Calculated properties

Task: estimate the PET-OMAD-S (machine-learned potential) result for Na4TiP2O9 (Cmme, #67) (under +2.25% shear between [010] and [100]).
Answer: energy relative to the unstrained cell 0.243 meV/atom and shear stress 0.340 GPa

Task: estimate the DFT-PBE result for CaZnO2 (P3m1, #156) (under an applied pressure of 0.5 GPa).
Answer: shear modulus (Hill average) 23.18 GPa, Young's modulus (Hill average) 64.15 GPa, elastic constant C11 127.4 GPa, elastic constant C12 74.58 GPa and elastic constant C13 76.51 GPa

Task: estimate the SevenNet-0 (machine-learned potential) result for Hf2Sn2S7Se (Cm, #8) (-2% equibiaxial strain in (001)).
Answer: energy relative to the unstrained cell 4.944 meV/atom and mean in-plane stress, positive in tension -1.692 GPa

Task: estimate the DFT-PBEsol result for BeCd2HgTe4 (Pmm2) (remark: without LO-TO splitting).
Answer: top optical phonon 434 cm⁻¹

Task: estimate the PET-OMAD-S (machine-learned potential) result for aluminum (Al) (Cmcm, #63).
Answer: volume 17.3 Å³ per atom
In the lab, Al (Fm-3m) shows a volume of 16.60 Å³/atom (diffraction).

Q: What does DFT-PBEsol give for chalcopyrite silver gallium sulfide (I-42d, #122) (under an applied pressure of 4 GPa)?
A: The calculated band gap is 1.09 eV.
Experiment gives AgGaS2 (I-42d) at ambient pressure a band gap of 2.73 eV.

Task: estimate the rSCAN result for La2MnFeO6 (R-3, #148) (remark: not the ground state).
Answer: density of states within about 0.2 eV of the Fermi level 0.212 states/eV per atom, spin polarisation near the Fermi level -100 % and largest spin moment on one atom 3.790 μB

Q: What does DFT-PBE give for BaFe2TiO6 (R3, #146)?
A: The volume is 12.2 Å³ per atom.

Q: What does DFT-PBEsol give for ScTaO4 (P-1) (+1% uniaxial strain along [100]) (remark: without LO-TO splitting)?
A: The top optical phonon is 788 cm⁻¹.

Task: estimate the HSE06@PBE result for Ba2HgZnO4 (P2, #3) (+4.5% equibiaxial strain in (100)).
Answer: calculated band gap 2.72 eV

Q: What does PBE+D3(BJ) give for Sn5CdO6 (Pmm2, #25) (-1% equibiaxial strain in (001))?
A: The volume is 16.9 Å³ per atom.

Task: estimate the DFT-PBEsol result for Ru3NiSi8 (Cmmm, #65) (under an applied pressure of 5 GPa).
Answer: lattice constant a 7.995 Å, lattice constant b 11.86 Å, lattice constant c 3.502 Å, density 5.865 g/cm³, mean distance to the nearest neighbour 2.355 Å and mean distance from the Ru site to its 8 nearest neighbours 2.423 Å

Q: What does DFT-r2SCAN give for a 2D form of ordered MoS0.5Se1.5 (in-plane strain: +0.8%, biaxial)?
A: The energy relative to the unstrained cell is 1.675 meV/atom and the mean in-plane stress, positive in tension is 1.185 N/m.

Task: estimate the PET-MAD-S 1.6 (machine-learned potential) result for HfGe3Si2N8 (C2, #5).
Answer: lowest optical phonon at the zone centre (negative if imaginary) 104.7 cm⁻¹

Q: What does LAK give for fcc copper?
A: The density of states within about 0.2 eV of the Fermi level is 0.290 states/eV per atom, the mean Fermi velocity is 11.45 10⁵ m/s, the shear modulus (Hill average) is 53.62 GPa, the Young's modulus (Hill average) is 142.9 GPa, the elastic constant C11 is 171.6 GPa and the elastic constant C12 is 128.0 GPa.
Experimentally, Cu (Fm-3m) has a shear modulus of 45 GPa (approximate), a Young's modulus of 130 GPa (soft), a C11 of 168.4 GPa (single crystal, 300 K) and a C12 of 121.4 GPa (cubic, single crystal, 298 K).

Q: What does rSCAN give for Pb2Cd2Se2TeS (P4/mmm, #123)?
A: The density of states within about 0.2 eV of the Fermi level is 0.148 states/eV per atom.

Q: What does DFT (LDA) give for SnCdO2 (P21/m, #11)?
A: The calculated smallest direct gap is 0.994 eV.

Task: estimate the PBE+D3(BJ) result for ordered WSe0.5Te1.5 (P-3m1, #164) (P-3m1 ordering, 20% unlike pairs).
Answer: mean electron mass 0.52 electron masses

Task: estimate the DFT-PBE result for LiAlSn2P4 (I-4, #82) (under an applied pressure of 3 GPa).
Answer: change in volume -4.764 %

Task: estimate the DFT-PBE result for Sc4GaAlAs6 (P3m1, #156) (remark: doubtful: it includes the strain energy of another functional's geometry).
Answer: energy of formation -0.70 eV per atom

Q: What does DFT-PBEsol give for InAlPAs (Pmm2)?
A: The lattice constant a is 4.065 Å, the lattice constant b is 4.091 Å, the lattice constant c is 5.770 Å, the density is 4.287 g/cm³ and the mean distance to the nearest neighbour is 2.450 Å.

Task: estimate the DFT-r2SCAN result for ordered BeSe0.75S0.25 (P-43m, #215).
Answer: volume 16.5 Å³ per atom

Q: What does PET-OMAD-S (machine-learned potential) give for TaNb5C6 (P-6m2)?
A: The shear modulus (Hill average) is 114.2 GPa, the Young's modulus (Hill average) is 299.2 GPa, the elastic constant C11 is 428.1 GPa, the elastic constant C12 is 148.8 GPa, the elastic constant C13 is 157.9 GPa and the elastic constant C33 is 606.1 GPa.

Task: estimate the MACE-MPA-0 (machine-learned potential) result for Cd4Hg2S3Se3 (P3m1, #156).
Answer: shear modulus (Hill average) 13.47 GPa, Young's modulus (Hill average) 36.64 GPa, elastic constant C11 61.09 GPa, elastic constant C12 36.85 GPa, elastic constant C13 30.22 GPa and elastic constant C33 77.06 GPa

Q: What does DFT-PBE give for anti-NiAs-type niobium nitride?
A: The lattice constant a is 2.982 Å, the lattice constant c is 5.567 Å, the density is 8.285 g/cm³ and the mean distance to the nearest neighbour is 2.214 Å.
In experiments on it, a = 2.968, c = 5.548 Å (hexagonal). In experiments on NbN (δ, cubic, B1 (rock-salt), Fm-3m), the density is 8.47 g/cm³ (calculated from X-ray lattice constants).

Task: estimate the GFN1-xTB (tight binding) result for CaF2-type nickel disilicide (-4.5% [001] uniaxial strain).
Answer: energy relative to the unstrained cell 1.620 meV/atom and uniaxial stress, positive in tension -0.616 GPa

Task: estimate the PBE+D3(BJ) result for HfMoS4 (Pm) (+2% biaxial strain in the (001) plane, other dimensions held).
Answer: density of states within about 0.2 eV of the Fermi level 0.584 states/eV per atom, energy relative to the unstrained cell 9.923 meV/atom and mean in-plane stress, positive in tension 4.253 GPa

Q: What does DFT-PBE give for Pb2HfZrO6 (P4/mmm, #123)?
A: The volume is 14.4 Å³ per atom.

Task: estimate the PET-OMat-S (machine-learned potential) result for Ti2AgAl (P4/mmm, #123).
Answer: elastic constant C44 77.69 GPa, Poisson's ratio (Hill average) 0.298, longitudinal speed of sound in a polycrystal 5.489 km/s, transverse speed of sound in a polycrystal 2.944 km/s and elastic Debye temperature 383.4 K

Task: estimate the vdW-DF2 result for In2GaAlP4 (R3m, #160) (+2.4% uniaxial deformation along [11-20], cell otherwise fixed).
Answer: hole mass (harmonic mean over directions) 0.177 m_e

Task: estimate the PBEsol+D3(BJ) result for wurtzite boron nitride (-3% [0001] uniaxial strain).
Answer: volume 5.7 Å³ per atom
As measured, unstrained BN (F-43m) has a volume of 5.91 Å³/atom (diffraction).

Task: estimate the PBE+D3(BJ) result for hexagonal zinc sulfide.
Answer: volume 19.6 Å³ per atom
When it is measured, the volume is 19.81 Å³/atom (diffraction).